vdW-DF2 run on AgSnSb [P3m1] finished: enthalpy of formation = 0.11 eV/atom
TM run on ZrHfSi [I4/mmm], fixed ZrTiSi cell finished: density of states within about 0.2 eV of the Fermi energy = 0.514 states/eV per atom
DFT-PBEsol run on Pt2Ag [Cmcm] (remark: doubtful: it relaxed to a cell whose proportions differ from the given one's by over 8%) finished: V/N = 15.4 Å³ per atom
DFT-r2SCAN run on titanium aluminum carbide 312 MAX phase, shear strain of +4.5% between the [1-100] and [0001] directions finished: density of states within about 0.4 eV of the Fermi energy = 0.300 states/eV per atom, elastic strain energy = 10.18 meV atom⁻¹, shear stress component = 5.661 GPa
DD-r2SCANH run on CsAlSe2 [C2/c] finished: theoretical energy gap = 4.80 eV
DFT (LDA) run on SnMg2F6 [P-62m] finished: electron effective mass m* = 0.60 m_0
GW (G0W0@PBEsol) run on ordered Ta1.5Nb0.5O5 [P1], uniaxial [100] strain of -3% finished: theoretical E_g^dir = 4.503 eV
PET-OMat-S (machine-learned potential) run on Hf6Si2BC [C2/m] finished: bulk modulus = 155 GPa
PET-OMat-S (machine-learned potential) run on NbCr6Ge6 [P6/mmm] finished: V/N = 13.8 Å³ per atom
DFT-PBEsol run on PtMoO4 [P21212] finished: V/N = 11.0 Å³ per atom
mBJ run on double perovskite Ba2YSbO6 finished: electron effective mass m* = 0.53 m_0
HSE06+D3(BJ) run on C2H6Cl5TaTe [Cmc21], at 4 GPa finished: V/N = 14.4 Å³ per atom [expt.: C2H6Cl5TaTe (Cmc21) at ambient pressure: volume 17.25 Å³/atom (100 K, diffraction)]
AM05 run on Ni5BiIn9 [P31m] finished: density of states within about 0.4 eV of the Fermi energy = 0.458 states/eV per atom
LDA+U run on C12H14MnN4O14 [P-1], at 0.5 GPa finished: magnetic moment = 0.11 μB/atom
MACE-MPA-0 (machine-learned potential) run on NiCrF5 [C2/c] (remark: without LO-TO splitting) finished: ω_max(Γ) = 630 cm⁻¹
PET-OMat-S (machine-learned potential) run on MoReGaC [P-3m1] finished: lowest optical-branch frequency at the BZ center (negative for an imaginary mode) = 52.46 cm⁻¹